Rb3SbBr6 (Fm-3m) was studied in DFT-r2SCAN, where its lattice parameter a equals 11.98 angstrom, its calculated density equals 3.314 g cm⁻³, its average nearest-neighbor distance ⟨d_NN⟩ equals 3.120 angstrom, its minimum distance from Br to its nearest neighbors equals 2.788 angstrom and its longest Br–neighbour distance in the first coordination sphere equals 2.788 angstrom.
Within DFT-HSE06, Hf2FePtSb2 (I-42d) (-2.4% biaxial strain in the (001) plane) is found to have a lattice parameter a of 6.052 angstrom, a lattice parameter c of 12.50 angstrom, a calculated density of 12.35 g cm⁻³, an average nearest-neighbor distance ⟨d_NN⟩ of 2.616 angstrom, a minimum distance from Hf to its nearest neighbors of 2.607 angstrom and a longest Hf–neighbour distance in the first coordination sphere of 3.196 angstrom.
Rb2Cu2STe (Amm2) was studied in DFT-HSE06, where its lattice parameter a equals 5.193 angstrom, its cell length b equals 5.307 angstrom, its lattice parameter c equals 15.41 angstrom, its calculated density equals 3.579 g cm⁻³ and its average nearest-neighbor distance ⟨d_NN⟩ equals 2.646 angstrom.
MnPd3Zn4 (P4/mmm) (+1% biaxial strain in the (001) plane) was studied in DFT-PBEsol, where its lattice parameter a equals 3.084 angstrom, its lattice parameter c equals 11.46 angstrom, its calculated density equals 9.685 g cm⁻³, its average nearest-neighbor distance ⟨d_NN⟩ equals 2.604 angstrom, its minimum distance from Mn to its nearest neighbors equals 2.585 angstrom and its longest Mn–neighbour distance in the first coordination sphere equals 3.084 angstrom.
Within DFT-r2SCAN, BaPb3 (R-3m) (+0.8% biaxial strain in the (0001) plane) is found to have a lattice parameter a of 7.482 angstrom, a lattice parameter c of 25.68 angstrom, a calculated density of 9.110 g cm⁻³, an average nearest-neighbor distance ⟨d_NN⟩ of 3.390 angstrom, a minimum distance from Pb to its nearest neighbors of 3.195 angstrom and a longest Pb–neighbour distance in the first coordination sphere of 4.286 angstrom. In experiments on unstrained BaPb3 (Mg3In type, R-3m), the density is 9.62 g/cm³ (single crystal, X-ray density, single-crystal X-ray diffraction). In experiments on unstrained BaPb3 (hR9, R-3m), a = 7.287, c = 25.77 Å.
Within DFT-r2SCAN, L12 Mn3Ge (+0.8% biaxial strain in the (111) plane) is found to have a lattice parameter a of 3.801 angstrom, a calculated density of 7.183 g cm⁻³, an average nearest-neighbor distance ⟨d_NN⟩ of 2.677 angstrom, a minimum distance from Ge to its nearest neighbors of 2.677 angstrom, a longest Ge–neighbour distance in the first coordination sphere of 2.698 angstrom and a strain component in the direction normal to (111) of -0.348 %. Experiment gives unstrained Mn3Ge (Pm-3m) a = 3.802 Å (powder, X-ray Rietveld refinement).
C6H14CuN4O12 (P-1) was studied in r2SCAN+D3(BJ), where its lattice parameter a equals 5.245 angstrom, its cell length b equals 6.651 angstrom, its lattice parameter c equals 10.16 angstrom, its calculated density equals 2.044 g cm⁻³ and its average nearest-neighbor distance ⟨d_NN⟩ equals 1.114 angstrom. Experiment gives C6H14CuN4O12 (P-1) a = 5.258, b = 6.833, c = 10.314 Å (single crystal, 148 K, single-crystal X-ray diffraction, on the paper's own axes).
Within DFT-r2SCAN, In3AlP2As2 (P3m1) is found to have a lattice parameter a of 4.156 angstrom, a lattice parameter c of 13.72 angstrom, a calculated density of 4.716 g cm⁻³ and an average nearest-neighbor distance ⟨d_NN⟩ of 2.532 angstrom.
Within DFT-r2SCAN, BaIr2BAs (I4mm) is found to have a lattice parameter a of 4.001 angstrom, a lattice parameter c of 12.15 angstrom, a calculated density of 10.37 g cm⁻³, an average nearest-neighbor distance ⟨d_NN⟩ of 2.441 angstrom, a minimum distance from As to its nearest neighbors of 2.454 angstrom and a longest As–neighbour distance in the first coordination sphere of 2.454 angstrom.
Within DFT-r2SCAN, TaNbIr6 (P-6m2) (+3% biaxial strain in the (0001) plane) is found to have a lattice parameter a of 5.716 angstrom, a lattice parameter c of 4.388 angstrom, a calculated density of 19.09 g cm⁻³, an average nearest-neighbor distance ⟨d_NN⟩ of 2.738 angstrom, a minimum distance from Ir to its nearest neighbors of 2.731 angstrom and a longest Ir–neighbour distance in the first coordination sphere of 2.903 angstrom.
Within DFT-r2SCAN, GaBP2 (P3m1) (+1.6% biaxial strain in the (11-20) plane) is found to have a lattice parameter a of 3.546 angstrom, a lattice parameter c of 12.03 angstrom, a calculated density of 3.654 g cm⁻³, an average nearest-neighbor distance ⟨d_NN⟩ of 2.118 angstrom, a minimum distance from Ga to its nearest neighbors of 2.261 angstrom and a longest Ga–neighbour distance in the first coordination sphere of 2.386 angstrom.
Within DFT-r2SCAN, Ti2W3Ni (C2) (at 6 GPa) is found to have a lattice parameter a of 5.194 angstrom, a cell length b of 7.943 angstrom, a lattice parameter c of 5.001 angstrom, a calculated density of 13.04 g cm⁻³, an average nearest-neighbor distance ⟨d_NN⟩ of 2.593 angstrom and a minimum distance from Ti to its nearest neighbors of 2.592 angstrom.
Hg2Be2SeTe3 (P3m1) was studied in DFT-r2SCAN, where its lattice parameter a equals 4.220 angstrom, its lattice parameter c equals 14.23 angstrom, its calculated density equals 6.667 g cm⁻³, its average nearest-neighbor distance ⟨d_NN⟩ equals 2.526 angstrom, its minimum distance from Be to its nearest neighbors equals 2.425 angstrom and its longest Be–neighbour distance in the first coordination sphere equals 2.555 angstrom.
Within r2SCAN+D3(BJ), C2HCl5 (Pnma) is found to have a lattice parameter a of 10.40 angstrom, a cell length b of 10.54 angstrom, a lattice parameter c of 6.186 angstrom, a calculated density of 1.983 g cm⁻³, an average nearest-neighbor distance ⟨d_NN⟩ of 1.573 angstrom and a minimum distance from Cl to its nearest neighbors of 1.767 angstrom.
Ag2SiS3 (P21/c) (+3% biaxial strain in the (001) plane) was studied in DFT-r2SCAN, where its lattice parameter a equals 6.829 angstrom, its cell length b equals 6.847 angstrom, its lattice parameter c equals 13.06 angstrom, its calculated density equals 4.289 g cm⁻³, its average nearest-neighbor distance ⟨d_NN⟩ equals 2.268 angstrom and its minimum distance from S to its nearest neighbors equals 2.096 angstrom. When unstrained Ag2SiS3 (monoclinic, P21/c) is measured, the density is 4.3988 g/cm³ (calculated from X-ray cell).
TaNbAs2 (Imm2) (-1.2% biaxial strain in the (001) plane) was studied in DFT-r2SCAN, where its lattice parameter a equals 3.400 angstrom, its cell length b equals 3.416 angstrom, its lattice parameter c equals 11.90 angstrom, its calculated density equals 10.18 g cm⁻³, its average nearest-neighbor distance ⟨d_NN⟩ equals 2.608 angstrom and its minimum distance from As to its nearest neighbors equals 2.607 angstrom.